Computed values

We ran DFT-PBE on Ge2 Pt5 Ru1 Si1 (No. 6) and found that its density of states within about 0.2 eV of the Fermi level is 0.540 states/eV per atom.

We ran DFT (r2SCAN) on Nb1 O4 Ti1 (No. 65) and found that its density of states within about 0.2 eV of the Fermi level is 0.558 states/eV per atom.

We ran WC on Co1 Pb2 S4 Zn1 (No. 123) (under 2 GPa pressure) and found that its density of states within about 0.2 eV of the Fermi level is 0.565 states/eV per atom, its spin polarisation near the Fermi level is -72.57 % and its largest spin moment on one atom is 1.365 μB.

When Ir1 Ru1 (No. 123) is calculated with revPBE, the density of states within about 0.2 eV of the Fermi level is 0.957 states/eV per atom and the mean Fermi velocity is 6.644 10⁵ m/s.

We ran DFT (r2SCAN) on IrCu (P-6m2) and found that its density of states within about 0.2 eV of the Fermi level is 1.141 states/eV per atom and its mean Fermi velocity is 3.192 10⁵ m/s.

We ran PBE+rVV10L on Hf1 N2 Nb1 (No. 59) and found that its density of states within about 0.2 eV of the Fermi level is 0.299 states/eV per atom.

When B2 AuZn (Pm-3m) is calculated with DFT (LDA), the density of states within about 0.2 eV of the Fermi level is 0.234 states/eV per atom, the mean Fermi velocity is 14.65 10⁵ m/s, the shear modulus (Hill average) is 25.72 GPa, the Young's modulus (Hill average) is 73.24 GPa, the elastic constant C11 is 167.8 GPa and the elastic constant C12 is 155.6 GPa. Measurements on it find a C11 of 147.4 GPa (single crystal, experiment) and a C12 of 133.9 GPa (single crystal, experiment).

When Nb2 Rh4 Ta1 Ti1 (No. 38) is calculated with DFT-PBEsol, the density of states within about 0.2 eV of the Fermi level is 0.471 states/eV per atom.